PBEsol+D3(BJ) run on potassium gallium hydride (K2GaH5) [P4/mmm] finished: bulk modulus K = 24 GPa
PET-OMat-S (machine-learned potential) run on sodium thallium sulfide (NaTlS) [P3m1] finished: lowest zone-center optical phonon frequency (negative if imaginary) = 90.99 cm⁻¹
DFT-PBEsol run on ZrGeSb [P4/nmm] finished: volume per atom = 20.6 Å^3/atom
DFT-PBEsol run on calcium lead oxide (Ca2Pb3O8) [C2/m], P = 15 GPa (remark: without LO-TO splitting) finished: ω_max(Γ) = 614 cm⁻¹
DFT (r2SCAN) run on Ti2SiC [P4/mmm], -1% axial strain in the [100] direction finished: volume per atom = 13.2 Å^3/atom
BEEF-vdW run on rubidium copper telluride (RbCuTe) [P6_3/mmc] finished: hole effective mass (harmonic mean over directions) = 0.160 m_0, isotropic shear modulus μ (Hill approximation) = 16.50 GPa, aggregate Young's modulus Y (VRH) = 40.83 GPa, elastic constant C11 = 64.11 GPa, elastic constant C12 = 22.15 GPa
DFT (LDA) run on HfTiAu2 [P4mm], -1.5% biaxial strain in the (001) plane finished: volume per atom = 16.9 Å^3/atom
DFT (r2SCAN) run on iron cobalt aluminum silicide (Fe5CoAl3Si3) [Imm2] finished: ΔEf = -0.32 eV atom⁻¹
hybrid DFT (HSE06) run on intermetallic MnBi2 [Pnnm], fixed MnSb2 cell (remark: doubtful: it relaxed to a cell whose proportions differ from the given one's by over 8%) finished: electronic DOS in a window of about ±0.2 eV centered on the Fermi energy = 0.290 states/eV per atom, near-EF spin polarization = 21.08 %, largest local magnetic moment (spin contribution) = 4.486 μB
vdW-DF-cx run on NbNi6Si [P-6m2], on the lattice of NbNi6Ga finished: theoretical bandgap = 0.00 eV
DFT-PBEsol run on A-La2O3, +0.75% axial strain in the [1-100] direction (remark: without LO-TO splitting) finished: ω_max(Γ) = 438 cm⁻¹; vs experiment: unstrained La2O3 (P-3m1): highest zone-centre phonon = 408 cm⁻¹ (single crystal, Raman spectroscopy)
MACE-MPA-0+D3(BJ) (machine-learned potential) run on potassium lithium antimonide (K2LiSb) [F-43m] (remark: doubtful: the cell is unstable against strain in DFT) finished: isotropic shear modulus μ (Hill approximation) = 8.85 GPa, aggregate Young's modulus Y (VRH) = 23.78 GPa, elastic constant C11 = 41.10 GPa, elastic constant C12 = 17.24 GPa, elastic constant C44 = 7.24 GPa, polycrystalline Poisson's ratio ν (Hill average) = 0.343
hybrid DFT (HSE06) run on zinc-blende GaSb [F-43m], P = 2 GPa finished: theoretical bandgap = 0.98 eV; vs experiment: GaSb (zinc-blende, F-43m) at ambient pressure: band gap = 0.68 eV (direct)
DFT-PBEsol run on intermetallic Zr2NiAl8 [P4/mmm] finished: lowest zone-center optical phonon frequency (negative if imaginary) = 114.4 cm⁻¹, phonon resistivity ρph perpendicular to c at T = 300 K = 19.23 μΩ-cm, e-ph resistivity at 300 K (I ∥ c) = 31.84 μΩ-cm, EPC constant λ = 0.390, electron mean free path at 300 K = 7.018 nm
DFT-PBEsol run on CdBi2SiN4 [I-42m], P = 10 GPa finished: theoretical bandgap = 0.00 eV
r2SCAN-L run on half-Heusler TiCoSb, -1% axial strain in the [110] direction finished: strain energy Es = 1.212 meV atom⁻¹, stress along the uniaxial loading direction (positive for tension) = -1.961 GPa
r2SCAN+rVV10 run on intermetallic NiAu [P4/nmm], P = 6 GPa finished: volume per atom = 13.4 Å^3/atom
hybrid DFT (HSE06) run on magnesium palladium telluride (MgPdTe) [F-43m] finished: electronic DOS in a window of about ±0.2 eV centered on the Fermi energy = 0.026 states/eV per atom
DFT (r2SCAN) run on Rb2GeClBr3 [Immm] finished: ΔEf = -1.56 eV atom⁻¹
r2SCAN+rVV10 run on AlB2N3 [Cm], at 5 GPa finished: lowest zone-center optical phonon frequency (negative if imaginary) = 153.1 cm⁻¹, κl,avg (300 K) = 187.4 W/(m K), mean phonon thermal conductivity κph at 300 K, excluding phonon-isotope scattering = 196.4 W/(m K)
DFT-PBEsol run on NaAlSbH [P6_3mc] finished: volume per atom = 21.9 Å^3/atom
DFT-PBEsol run on vanadium molybdenum silicide (V3MoSi2) [Cmmm] finished: lowest zone-center optical phonon frequency (negative if imaginary) = 127.1 cm⁻¹
DFT (r2SCAN) run on Ti3SnC [Pm-3m] finished: ΔEf = -0.67 eV atom⁻¹
DFT (LDA) run on TiCuAl2 [P4/mmm] finished: ΔEf = -0.44 eV atom⁻¹